Q: What does WC give for Co₂Cu₂Al (Imm2) (uniaxial strain ε = -1.5% along [100])?
A: The computed band gap is 0.00 eV.

Task: estimate the DFT (PBEsol) result for CdZnSiTe4 (Ama2).
Answer: volume 31.4 Å³/atom

Q: What does MEAM (force field) give for wurtzite AlN ((101̄0) biaxial strain, ε = -1.6%)?
A: The volume is 10.3 Å³/atom.
In the lab, unstrained AlN (P63mc) shows a volume of 10.43 Å³/atom (diffraction).

Task: estimate the DFT (PBEsol) result for C15 ZrNi₂.
Answer: volume 13.5 Å³/atom
In experiments on ZrNi2 (Fd-3m), the volume is 13.78 Å³/atom (diffraction).

Task: estimate the r2SCAN+rVV10 result for Cu₂O (Pn3̄m).
Answer: volume 12.7 Å³/atom
Experiment gives Cu2O (Pn-3m) a volume of 12.97 Å³/atom (diffraction).

Q: What does DFT (PBE) give for SnC (P6₃mc) (relaxed from P63mc polymorph 2)?
A: The volume is 16.4 Å³/atom.

Task: estimate the DFT (PBE) result for NaW₇ (P4̄m2) (under biaxial strain of +3% in the (110) plane, other dimensions fixed).
Answer: density of states within about 0.2 eV of the Fermi level 0.677 states/eV per atom and mean in-plane stress, positive in tension 12.53 GPa

Q: What does PET-OMat-S+D3(BJ) (machine-learned potential) give for RuNiGe₂ (Pmn2₁) ((010) biaxial strain, ε = -2%)?
A: The volume is 13.8 Å³/atom.

Q: What does revPBE+D3(BJ) give for In3Ga2N2As3 (R3m)?
A: The density of states within about 0.2 eV of the Fermi level is 0.160 states/eV per atom.

Task: estimate the PBE+D3 result for Cd₂Zn₅STe₆ (R3m) (remark: doubtful: it includes the strain energy of another functional's geometry).
Answer: formation energy -0.42 eV/atom

Q: What does HSE06@PBE give for LaTaN₂O (Fmmm) (+2% [010] uniaxial strain, lateral dimensions fixed)?
A: The computed band gap is 1.74 eV.
Experiment gives unstrained LaTaN2O (perovskite) an optical gap of 2.0 eV (powder, from absorption onset wavelength, diffuse reflectance).

Q: What does HSE06@PBE give for GeSi₂O₆ (C2) (under biaxial strain of -2.25% in the (100) plane, other dimensions fixed)?
A: The computed band gap is 6.36 eV.

Q: What does DFT (PBE) give for Cs₃CoBr₅ (I4/mcm) ((001) biaxial strain, ε = -2%)?
A: The magnetic moment is 0.33 μB/atom.

Task: estimate the r2SCAN meta-GGA result for ordered In₀.₅Ga₀.₅As₀.₅Sb₀.₅ (R3m) ((0001) biaxial strain, ε = -1%).
Answer: density of states within about 0.2 eV of the Fermi level 0.071 states/eV per atom

Task: estimate the PET-OMat-S (machine-learned potential) result for MoReCo₂P₂ (Pmn2₁).
Answer: lowest optical phonon at the zone centre (negative if imaginary) 118.8 cm⁻¹

Task: estimate the rVV10 result for GeSiP2 (P3m1) (at 2 GPa).
Answer: change in volume -5.433 %